Calculated properties

Calculations on CuScS2 [P3m1, No. 156] with revPBE yield a volume of 18.9 Å³ per atom. Measurements on it find a volume of 18.40 Å³/atom (diffraction). Calculations on L11 CuPt [R-3m, No. 166] (pressurized to 5 GPa) with MACE-MPA-0 (machine-learned potential) yield a volume of 13.7 Å³ per atom. With LDA, we obtain for VO [Pm-3m] a volume of 9.5 Å³ per atom. Experiment gives VO (Fm-3m) a volume of 8.74 Å³/atom (diffraction). With PBE, we obtain for GaBAs2 [P-4m2, No. 115] a volume of 18.9 Å³ per atom. With PET-OMat-S (machine-learned potential), we obtain for GaIn2P2As [I-4m2, No. 119] a volume of 25.5 Å³ per atom. Calculations on SnSiO4 [I-4, No. 82] with r2SCAN yield a volume of 17.8 Å³ per atom. Calculations on NbHf2CN2 [P-3m1, No. 164] with PBEsol yield a volume of 11.4 Å³ per atom. Calculations on Ti2CGe MAX phase [P63/mmc, No. 194] (uniaxial strain ε = +1.5% along [0001]) with LDA yield a volume of 12.8 Å³ per atom.